Calculated properties

1. SbSeI (space group Pnma): LAK cell volume per atom 36 A^3/atom; vs measured: volume = 31.15 Å³/atom (diffraction)
2. terbium manganite (space group Pnma): rev-vdW-DF2 cell volume per atom 11 A^3/atom; vs measured: volume = 11.49 Å³/atom (diffraction)
3. orthorhombic silicon(IV) sulfide: r²SCAN cell volume per atom 27 A^3/atom; vs measured: volume = 24.96 Å³/atom (diffraction)
4. Cs2AgVS4 (space group Fddd): RPBE cell volume per atom 36 A^3/atom; vs measured: volume = 30.87 Å³/atom (diffraction)
5. hexagonal Mn5Si3 (space group P63/mcm): PET-OMat (a learned potential that was trained on PBE), at its own relaxed structure and not DFT's cell volume per atom 12 A^3/atom; vs measured: volume = 12.44 Å³/atom (diffraction)
6. niobium hemicarbide (space group Pnma): RPBE cell volume per atom 14 A^3/atom
7. chalcopyrite ZnGeP2 (space group I-42d): rVV10 cell volume per atom 21 A^3/atom; vs measured: volume = 20.05 Å³/atom (diffraction)
8. B2 LuIr (space group Pm-3m): GGA-PBEsol cell volume per atom 18 A^3/atom; vs measured: volume = 18.50 Å³/atom (diffraction)
9. NaCl-type cerium(III) nitride: optB88-vdW cell volume per atom 16 A^3/atom; vs measured: volume = 15.73 Å³/atom (diffraction)
10. α-germanium(II) selenide (space group Pnma): RPBE (remark: it relaxed far from the starting structure) cell volume per atom 37 A^3/atom; vs measured: volume = 22.57 Å³/atom (diffraction)
11. rhombohedral antimony(III) iodide: r²SCAN cell volume per atom 44 A^3/atom; vs measured: volume = 42.20 Å³/atom (diffraction)
12. Co2SiO4 (space group Pnma): HSEsol cell volume per atom 10 A^3/atom; vs measured: volume = 10.62 Å³/atom (diffraction)
13. orthorhombic GeS (space group Pnma): r²SCAN+D4 cell volume per atom 21 A^3/atom; vs measured: volume = 20.48 Å³/atom (diffraction)
14. alpha-anhydrous beryllium sulfate: HSE06+D3 cell volume per atom 11 A^3/atom; vs measured: volume = 11.59 Å³/atom (diffraction)
15. HfMo2 (space group Fd-3m): r²SCAN cell volume per atom 18 A^3/atom; vs measured: volume = 17.90 Å³/atom (diffraction)
16. cubic Laves phase GdPt2: vdW-DF-cx cell volume per atom 19 A^3/atom; vs measured: volume = 18.54 Å³/atom (diffraction)
17. chalcopyrite copper gallium ditelluride: rev-vdW-DF2 cell volume per atom 28 A^3/atom
18. barite (barium sulphate): HSE06+D3 cell volume per atom 14 A^3/atom; vs measured: volume = 14.45 Å³/atom (diffraction)
19. orthorhombic lithium indium disulfide: PBE+D3 cell volume per atom 22 A^3/atom; vs measured: volume = 22.43 Å³/atom (diffraction)
20. Cs2AgF4 (space group Cmce): r²SCAN cell volume per atom 21 A^3/atom; vs measured: Cs2AgF4 (I4/mmm): volume = 21.27 Å³/atom (diffraction)
21. claudetite (diarsenic trioxide) (space group P21/c): revTPSS cell volume per atom 17 A^3/atom; vs measured: volume = 15.30 Å³/atom (diffraction)
22. Nd3Te4 (space group I-43d): r²SCAN cell volume per atom 31 A^3/atom; vs measured: volume = 29.95 Å³/atom (diffraction)
23. rutile-type iridium(IV) oxide: r²SCAN+D4 cell volume per atom 11 A^3/atom; vs measured: volume = 10.68 Å³/atom (diffraction)
24. LiF (space group Fm-3m): r²SCAN+D3 cell volume per atom 8 A^3/atom; vs measured: volume = 8.17 Å³/atom (diffraction)
25. β-MgMoO4 (space group C2/m): PBE0 cell volume per atom 13 A^3/atom; vs measured: volume = 13.23 Å³/atom (293 K, diffraction)
26. SrSn2Se4 (space group Fdd2): r²SCANh (remark: it relaxed far from the starting structure) cell volume per atom 31 A^3/atom; vs measured: volume = 28.99 Å³/atom (293 K, diffraction)
27. Sc2Co (space group I4/mcm): GGA-PBEsol cell volume per atom 18 A^3/atom; vs measured: volume = 19.04 Å³/atom (diffraction)
28. spinel cadmium thioindate: HSE06 cell volume per atom 23 A^3/atom; vs measured: volume = 22.48 Å³/atom (diffraction)
29. paraelectric antimony sulphoiodide: vdW-DF3-opt2 cell volume per atom 29 A^3/atom; vs measured: volume = 29.49 Å³/atom (diffraction)
30. monoclinic lithium zirconium oxide (space group C2/c): vdW-DF-cx cell volume per atom 10 A^3/atom
31. α-NbO2 (space group I41/a): AM05 cell volume per atom 12 A^3/atom; vs measured: volume = 11.72 Å³/atom (diffraction)
32. tarapacaite (dipotassium chromate): HSE06+D3 cell volume per atom 16 A^3/atom; vs measured: volume = 16.84 Å³/atom (diffraction)